First-principles data

orthorhombic SrRuO3 (monostrontium ruthenate) in Imma by OFR2 -> volume 12.1 Å³ per atom; vs experiment: SrRuO3 (Pnma): volume 12.08 Å³/atom (diffraction)
Mn4GeS8 in R-3m, neutral Ge interstitial, 26-atom cell, from the pure elements by HSE06 (remark: doubtful: it includes the strain energy of another functional's geometry) -> formation energy -0.56 eV
orthorhombic SnSi3CGe3 in Pmm2 by r2SCAN -> density of states within about 0.4 eV of the Fermi level 0.119 states/eV per atom
(0001) hexagonal Pt2Te surface in P63/mmc, 17.4 Å film by PBEsol -> work function 5.06 eV
trigonal SrMnAsO6 in P312, neutral vacancy on the oxygen sublattice, 27-atom cell by AM05 -> density of states within about 0.4 eV of the Fermi level 0.119 states/eV per atom, spin polarisation near the Fermi level 85.23 %, net spin moment of the cell 7.99 μB, largest spin moment on one atom 2.546 μB
monoclinic Ta8CaPd7 in Cm, close pair by PBEsol -> density of states within about 0.4 eV of the Fermi level 0.757 states/eV per atom, interaction energy of the pair (negative for attraction) -0.350 eV
triclinic TiNb2V3N6 in P1, neutral vacancy on the nitrogen sublattice (site 4 of 6), 36-atom cell by PBEsol -> mean outward shift of the defect site's first shell of neighbours -0.050 Å, largest shift of a host atom 0.252 Å
Sr2Y2Au2Se3S3 in Pm by r2SCAN -> formation energy -1.72 eV per atom
Y3Pd2Ga in P4/mmm, La substituting for Y (8-fold site), 1 in 12 by r2SCAN+SOC (remark: doubtful: it includes the strain energy of another functional's geometry) -> substitution energy 0.35 eV
FeCo4Ni8 in C2/m, (001) surface, 10.1 Å film by HSE06 (remark: doubtful: the cells may be in different spin or electronic states, so their differences needn't come from the stated change) -> density of states within about 0.2 eV of the Fermi level 0.241 states/eV per atom, spin polarisation near the Fermi level -15.48 %, largest spin moment on one atom 3.295 μB
(110) cubic ScPdAuZn surface in F-43m, 6.8 Å film by r2SCAN+D3(BJ) -> calculated band gap 0.00 eV
tetragonal KFeO2 (potassium monoferrite) in I-42d, lead at the iron position, 1 in 8 by HSE06 -> calculated widest gap near the Fermi level 1.519 eV, calculated gap between filled and empty levels 1.519 eV, net spin moment of the cell 4 μB, largest spin moment on one atom 3.887 μB
α-Sr2VO4 in I4/mmm by PBEsol -> volume 12.8 Å³ per atom; vs experiment: volume 13.22 Å³/atom (diffraction)
tetragonal HfZrBi in I4mm by TM -> density of states within about 0.2 eV of the Fermi level 0.912 states/eV per atom, mean Fermi velocity 2.782 10⁵ m/s
tetragonal Ta3Ni4 in I4/mmm by EAM (force field) (remark: doubtful: it relaxed to a cell whose proportions differ from the given one's by over 8%) -> lowest optical phonon at the zone centre (negative if imaginary) 57.73 cm⁻¹
monoclinic LaCO in C2/m, titanium at the lanthanum position, 1 in 8 by PBEsol (remark: doubtful) -> net spin moment of the cell 0.897 μB, largest spin moment on one atom 0.051 μB